Computed values

Within HSE12s, Se substituting for S in Y8CTe3S3 (R-3m) (1 in 6) is found to have a density of states within about 0.4 eV of the Fermi level of 0.388 states/eV per atom.
Within SCAN+rVV10, LiRaAgAs2 (F222) is found to have a density of states within about 0.4 eV of the Fermi level of 0.187 states/eV per atom.
MoPt₂Si₃ (Pmc2₁) was studied in DFT-PBEsol, where its density of states within about 0.4 eV of the Fermi level equals 0.205 states/eV per atom.
A Ga-on-Al substitution in SrNiAl₂ (R3̄m) (site fraction 1/16) was studied in r2SCAN+SOC, where its density of states within about 0.4 eV of the Fermi level equals 0.638 states/eV per atom.
Mn₂AlB₂ MAB phase was studied in DFT-HSE06, where its density of states within about 0.4 eV of the Fermi level equals 0.124 states/eV per atom, its spin polarisation near the Fermi level equals 68.81 % and its largest spin moment on one atom equals 0.621 μB. In experiments on it, the ordered moment is 0.71 μB (for Mn, at 1.6 K, by neutron diffraction).
Within vdW-DF3-opt1, La₂PtN₂ (Fmmm) is found to have a density of states within about 0.4 eV of the Fermi level of 0.191 states/eV per atom.
Co substituting for Cu (next to 6 Cu, 3 Ni and 3 Pt) in PtNi2Cu4 (R3m) (6.25% Co) was studied in DFT-PBEsol, where its density of states within about 0.4 eV of the Fermi level equals 0.877 states/eV per atom, its spin polarisation near the Fermi level equals -21.25 %, its net spin moment of the cell equals 3.065 μB and its largest spin moment on one atom equals 1.755 μB.
A Li-on-Cu substitution (site 2 of 5) in NiAg₂Cu₅ (R3m) (with 20% lithium) was studied in r2SCAN+rVV10, where its density of states within about 0.4 eV of the Fermi level equals 0.409 states/eV per atom, its spin polarisation near the Fermi level equals -22.73 %, its net spin moment of the cell equals 0.294 μB and its largest spin moment on one atom equals 0.388 μB.
Within HSEsol, SnPt₃S₅Te₃ (P1) is found to have a density of states within about 0.4 eV of the Fermi level of 0.107 states/eV per atom.
Ir substituting for Co (next to 2 Ag, 8 Co and 2 Cu) in Co6AgCu (C2/m) (1 in 24) was studied in DFT-r2SCAN, where its density of states within about 0.4 eV of the Fermi level equals 0.829 states/eV per atom, its spin polarisation near the Fermi level equals -69.16 %, its net spin moment of the cell equals 43.84 μB and its largest spin moment on one atom equals 1.946 μB.
Within DFT-HSE06, A15 V3Pd (Pm-3n) is found to have a density of states within about 0.4 eV of the Fermi level of 0.891 states/eV per atom.
A neutral Mg vacancy in MgMoFe4 (F-43m) (24-atom cell) was studied in DFT-PBEsol (remark: doubtful), where its density of states within about 0.4 eV of the Fermi level equals 0.956 states/eV per atom, its spin polarisation near the Fermi level equals -5.13 %, its net spin moment of the cell equals 22.23 μB and its largest spin moment on one atom equals 1.813 μB.